## Hf2NTe (#25)
MACE-MPA-0 (machine-learned potential) results
remark: doubtful: it relaxed to a cell whose proportions differ from the given one's by over 8%
Voigt–Reuss–Hill shear modulus: 42.44 GPa
VRH-averaged elastic modulus E: 115.0 GPa
Poisson's ratio ν_H in the Hill approximation: 0.354
v_L (polycrystal): 4.022 km s⁻¹
S-wave velocity of the polycrystalline material: 1.909 km s⁻¹
Debye temperature derived from elastic moduli: 245.0 K

## rutile (TiO2), -1.6% axial strain in the [001] direction
PBE+D3(BJ)-ATM results
remark: without LO-TO splitting
highest Γ-point phonon frequency: 793 cm^-1
experiment: unstrained TiO2 (rutile, P42/mnm): highest zone-centre phonon 24.78 THz (B2g mode, Raman scattering)

## gamma-InSe (R3m), +1% uniaxial strain along [11-20]
PBE+D3(BJ) results
calculated energy band gap: 0.22 eV
experiment: unstrained InSe (R3m): band gap 1.35 eV (at an unstated temperature, from exciton peaks in transmission)

## ScSbSeTe2 (#8)
PET-OMat-S (machine-learned potential) results
Voigt–Reuss–Hill shear modulus: 13.23 GPa
VRH-averaged elastic modulus E: 32.81 GPa
Poisson's ratio ν_H in the Hill approximation: 0.240
v_L (polycrystal): 2.660 km s⁻¹
S-wave velocity of the polycrystalline material: 1.556 km s⁻¹
Debye temperature derived from elastic moduli: 164.5 K

## KCuWCl6 (#216)
PBEsol results
density of electronic states g(E) within roughly 0.2 eV on either side of the Fermi level: 0.712 states/eV per atom

## La2O3 (#191), -2% (0001) biaxial strain
PBE results
total energy per atom referenced to zero strain: 10.08 meV atom⁻¹
mean in-plane normal stress in the tension-positive convention: -3.530 GPa

## ordered Ga0.5Al1.5O3 (#146), +2% axial strain in the [0001] direction
PET-MAD-S 1.6 (machine-learned potential) results
V/N: 8.9 A^3/atom

## Zr2WPtSi4 (#6)
PBE results
density ρ: 8.410 g/cc
average nearest-neighbor distance ⟨d_NN⟩: 2.530 angstrom
cell length a: 5.264 angstrom
unit-cell edge length b: 3.733 angstrom
unit-cell parameter c: 6.894 angstrom
conventional-cell β: 100.9 deg

## MgSnO3 (#155)
rigid-ion Morse (force field) results
V/N: 11.4 A^3/atom

## ordered Si0.5Ge0.5 (#51)
GW (G0W0 from PBE) results
calculated smallest direct gap: 1.083 eV

## Pb2HfTiO6 (Imm2)
MACE-MPA-0 (machine-learned potential) results
V/N: 13.8 A^3/atom

## Sr2RuFeO6 (#123)
rSCAN results
density of electronic states g(E) within roughly 0.2 eV on either side of the Fermi level: 0.181 states/eV per atom
spin polarization around the Fermi energy: -25.52 %
maximum site-projected spin moment: 3.579 μ_B